First-principles data

GeSe$_2$ [Fdd2, no. 43], (100)-plane biaxial strain: +2.4%, cell clamped out of plane by HSE => calculated smallest direct gap 2.627 eV [experimental value: unstrained GeSe2 (P21/c): band gap = 2.5 eV (crystalline)]
ZrSeHBr [R3m, no. 160] by r2SCAN+D3(BJ) => mean electron mass 0.78 electron masses
Pb$_3$Te$_2$Br$_2$ [C2/m, no. 12], +0.75% (001) biaxial strain by r²SCAN => onset of strong absorption (10 per μm) 2.033 eV, reflectance at 589 nm 39.59 %, refractive index at 589 nm 4.305, extinction coefficient at 589 nm 0.600, refractive index at 193 nm 0.914, extinction coefficient at 193 nm 1.154
Ba$_3$In$_2$O$_6$ [I4/mmm, no. 139] by r²SCAN => lattice constant a 4.207 Å, lattice constant c 21.65 Å, density 6.392 g/cm³, mean distance to the nearest neighbour 2.255 Å, shortest distance from Ba to its first shell of neighbours 2.560 Å, longest distance from Ba to its first shell of neighbours 2.779 Å [experimental value: a = 4.187, c = 21.704 Å (diffraction)]
Ni2AgIn4 [R-3m] by GGA-PBEsol => lowest optical phonon at the zone centre (negative if imaginary) 72.16 cm⁻¹
Au$_4$Pb [I4/mmm, no. 139] by PET-OMat-S (machine-learned potential) => energy of formation 0.2 eV per atom
NbPt$_2$Co [P4/mmm, no. 123] by r²SCAN => elastic constant C13 197.3 GPa, elastic constant C33 409.6 GPa, elastic constant C44 145.5 GPa, Poisson's ratio (Hill average) 0.291, longitudinal speed of sound in a polycrystal 5.326 km/s, transverse speed of sound in a polycrystal 2.893 km/s
Pd$_3$Ag$_2$Sn [Cmmm, no. 65] by r²SCAN => volume 17 Å³ per atom
Hf$_3$Mn$_2$Ag [P4/mmm, no. 123], at 15 GPa by vdW-DF2 => density of states within about 0.2 eV of the Fermi level 0.701 states/eV per atom
RuSn$_8$ [P$\bar{6}$2m, no. 189] by PET-OMat-S (machine-learned potential) => volume 26 Å³ per atom
Cu$_2$CdGeSe$_2$Te$_2$ [Fmm2, no. 42] by PET-MAD-S 1.6 (machine-learned potential) => lowest optical phonon at the zone centre (negative if imaginary) 43.76 cm⁻¹
LiAg$_2$PCl$_6$ [R3, no. 146] by HSE => calculated smallest direct gap 4.415 eV
Zr$_2$IrNi$_3$Si$_4$ [P$\bar{4}$m2, no. 115], +1% (001) biaxial strain by GGA-PBEsol => volume 14 Å³ per atom
CO2-III [Cmce] by r²SCAN => mean electron mass 0.71 electron masses
Hf$_6$MnAsP [P$\bar{6}$, no. 174], moments aligned ferromagnetically by optPBE-vdW => calculated band gap 0.0 eV
MgTeMoO$_6$ [P2$_1$2$_1$2, no. 18], (001)-plane biaxial strain: +3%, cell clamped out of plane by DD-r2SCANH => calculated band gap 5.0 eV
Sn$_3$SiO$_8$ [C222, no. 21] by SG4 => hole mass (harmonic mean over directions) 3.074 m_e
Ni$_2$AgS$_4$ [P2/m, no. 10], at 9 GPa by GGA-PBEsol (remark: doubtful: it relaxed to a cell whose proportions differ from the given one's by over 8%) => volume 15 Å³ per atom
Mn$_3$Ga [P6$_3$/mmc, no. 194], at 6 GPa by GGA-PBEsol (remark: not the ground state) => lattice constant a 5.015 Å, lattice constant c 4.056 Å, density 8.815 g/cm³, mean distance to the nearest neighbour 2.435 Å, shortest distance from Mn to its first shell of neighbours 2.411 Å, longest distance from Mn to its first shell of neighbours 2.605 Å [experimental value: Mn3Ga (D0_19, P63/mmc): a = 5.31, c = 4.358 Å (sputtered film on Ru (0001)); Mn3Ga (tetragonal, I4/mmm) at ambient pressure: density = 7184 kg/m³ (300 K, from X-ray cell)]
Si$_4$CSn$_3$ [R3m, no. 160] by r²SCAN => volume 23 Å³ per atom
RbVOI$_4$ [C2/m, no. 12] by HSE06+D3(BJ) => largest spin moment on one atom 1.392 μB
MnFe3N4 [Pc] by GGA-PBEsol => lattice constant a 5.061 Å, lattice constant b 5.998 Å, lattice constant c 5.060 Å, density 6.307 g/cm³, mean distance to the nearest neighbour 1.795 Å, β of the conventional cell 107.3 °
orthoenstatite MgSiO$_3$, shear strain of +3% between the [010] and [001] directions by GGA-PBEsol => energy relative to the unstrained cell 2.245 meV/atom, shear stress 2.291 GPa
AgSb$_2$Se$_4$ [R$\bar{3}$m, no. 166] by SCAN+rVV10 (remark: doubtful) => density of states within about 0.2 eV of the Fermi level 0.448 states/eV per atom
Sr$_2$Sn$_2$Bi [Cmmm, no. 65] by HSE (remark: doubtful: it includes the strain energy of another functional's geometry) => energy of formation -0.6 eV per atom
Co6SiGe3 [Cm] by r²SCAN => volume 12 Å³ per atom
Ta$_3$W [Immm, no. 71] by GGA-PBEsol => density of states within about 0.2 eV of the Fermi level 0.935 states/eV per atom, mean Fermi velocity 5.117 10⁵ m/s, shear modulus (Hill average) 79.77 GPa, Young's modulus (Hill average) 214.6 GPa, Poisson's ratio (Hill average) 0.345, longitudinal speed of sound in a polycrystal 4.374 km/s
BaIn [P$\bar{1}$, no. 2] by r²SCAN => density of states within about 0.4 eV of the Fermi level 0.677 states/eV per atom
V6Zn2N [P4/mmm] by r2SCAN-L => density of states within about 0.2 eV of the Fermi level 0.868 states/eV per atom
Ni$_5$In$_2$ [Cccm, no. 66], -3% (001) biaxial strain by r2SCAN+rVV10 => calculated band gap 0.0 eV
Ba2AsTaO6 [Fm-3m] by DFT-LDA => volume 14 Å³ per atom
HfZrCu$_2$Ga$_2$ [P$\bar{6}$m2, no. 187], under uniaxial strain of -1% in the [0001] direction by GGA-PBEsol => density of states within about 0.4 eV of the Fermi level 0.665 states/eV per atom, energy relative to the unstrained cell 0.337 meV/atom, uniaxial stress, positive in tension -0.806 GPa